First-principles data

LaLuAl2O6 [R32] by PBE → lattice parameter along the a axis 5.351 Å, cell parameter along the c axis 12.97 Å, D_calc 7.184 g/cm³, average nearest-neighbor distance 1.997 Å
Li4OI2, 2D slab, +0.75% biaxial strain in its plane by MS2 → E_vac − E_CBM 1.15 eV
rhombohedral B2NP [#160], +3% biaxial strain in the (0001) plane by LDA (remark: without LO-TO splitting) → highest-frequency Γ mode without LO–TO splitting 994 cm⁻¹
2H-SiC [P63mc], started as wurtzite by GFN1-xTB (tight binding) → computed smallest valence-to-conduction band gap at the same k-point 4.221 eV; vs measured: SiC (cubic, F-43m): smallest direct gap 6.0 eV (300 K)
orthorhombic MoTiTa2S8 [#25] by LDA → mean atomic volume 17.7 A^3/atom
monoclinic GeSi5 [#8], +2.4% biaxial strain in the (001) plane, other dimensions held by Tersoff (force field) → strain energy 15.05 meV per atom, avg. in-plane stress (+ = tension) 4.263 GPa
ZnCuRh4O8 [F-43m], -1.2% biaxial strain in the (111) plane by PBE → mean atomic volume 11.3 A^3/atom
Ba2BiTaO6 [Pmm2] by HSE06@PBE → computed smallest valence-to-conduction band gap at the same k-point 3.349 eV; vs measured: Ba2BiTaO6 (R-3): band gap 3.2 eV (film, 40 nm, optical absorption)
orthorhombic BeBrCl [#46] by HSE06@PBE → computed energy band gap 7.01 eV
Ga2AlPAs2 [P3m1], -1.2% uniaxial strain along [0001] by PBE (remark: doubtful) → static dielectric constant κ 13.7
hexagonal SnCoMn [#194] by LDA → magnetic moment 1.09 μ_B/atom; vs measured: saturation moment per atom 0.7 μB (Ni2In type)
Co5Pd [R32], -1% uniaxial strain along [1-100] by PBEsol → magnetic moment 1.44 μ_B/atom
trigonal LiNa2ClBr2 [#156], -1% biaxial strain in the (0001) plane by GW (G₀W₀@LDA) → computed smallest valence-to-conduction band gap at the same k-point 6.581 eV
orthorhombic PdCoF4 [#65], +1.5% biaxial strain in the (001) plane by PBE → lattice parameter along the a axis 7.087 Å, cell length b 7.136 Å, D_calc 5.003 g/cm³, average nearest-neighbor distance 2.045 Å, d_max from F to its first coordination shell 2.258 Å, out-of-plane strain normal to (001) -1.647 %
tetragonal NbHfGe2O8 [#119] by MACE-MPA-0 (machine-learned potential) (remark: without LO-TO splitting) → highest-frequency Γ mode without LO–TO splitting 832 cm⁻¹
rhombohedral Au4BaSb2 [#166] by PBE → E_f -0.36 eV atom⁻¹
tetragonal TiZrBa2O6 [#99], -1% biaxial strain in the (110) plane by HSEsol → computed smallest valence-to-conduction band gap at the same k-point 3.990 eV
trigonal ordered MgS0.875Se0.125 [#156] by PET-OMat-S (machine-learned potential) → E_f -1.40 eV atom⁻¹
cubic cobalt monohydride [#225] by PBEsol → E_f -0.07 eV atom⁻¹
LaTaN2O [Fmmm] by PBEsol → direction-averaged hole mass m_h (harmonic mean) 0.295 mₑ
hexagonal ordered Cd0.5Zn0.5Se [#186], +3% biaxial strain in the (0001) plane, other dimensions held by Stillinger-Weber (force field) → strain energy 20.95 meV per atom, avg. in-plane stress (+ = tension) 4.229 GPa
tetragonal ordered Ga0.5Al0.5Sb [#115], on the lattice of GaAlBi2 by PET-MAD-S 1.6 (machine-learned potential) → G_VRH 25.69 GPa, polycrystalline Young's modulus (Hill) 61.14 GPa, elastic tensor component C11 71.40 GPa, elastic tensor component C12 6.95 GPa, elastic tensor component C13 20.42 GPa, elastic tensor component C33 57.42 GPa
orthorhombic NbBiSn2O6 [#25] by r²SCAN+rVV10 (remark: doubtful) → direction-averaged hole mass m_h (harmonic mean) 0.831 mₑ
hexagonal aluminium orthovanadate [#186] by PBE → E_f -2.65 eV atom⁻¹
monoclinic MoNb3S8 [#8], +2.4% biaxial strain in the (100) plane by PBE → DOS within ~0.4 eV of E_F 0.530 states/eV per atom
trigonal Mn2AsBr [#156], at 1 GPa by r²SCAN+rVV10 → magnetic moment 0.00 μ_B/atom
orthorhombic Zn3CaO4 [#38] by r2SCAN (remark: doubtful) → direction-averaged hole mass m_h (harmonic mean) 0.738 mₑ
Ge3Si3N8 [P-6], +0.5% biaxial strain in the (0001) plane by MS2 → electron band mass 0.33 mₑ
cubic ordered Hf0.75Ti0.25O2 [#215] by MACE-MPA-0+D3(BJ) (machine-learned potential) → bulk elastic modulus 231 GPa
tetragonal Ga2MgGeN4 [#82], +1.5% biaxial strain in the (001) plane by PET-OMat-S (machine-learned potential) → strain energy 3.878 meV per atom, avg. in-plane stress (+ = tension) 3.394 GPa
orthorhombic ordered In0.4Ga0.6Sb [#44], -2.4% uniaxial strain along [100] by r2SCAN → mean atomic volume 30.9 A^3/atom
rock-salt scandium(III) nitride by PET-OMat-S (machine-learned potential) → v_L (polycrystal) 9.683 km s⁻¹, transverse elastic wave velocity in the polycrystal 5.979 km s⁻¹, Debye temperature Θ_D from the average sound velocity 869.1 K; vs measured: Debye temperature 721 K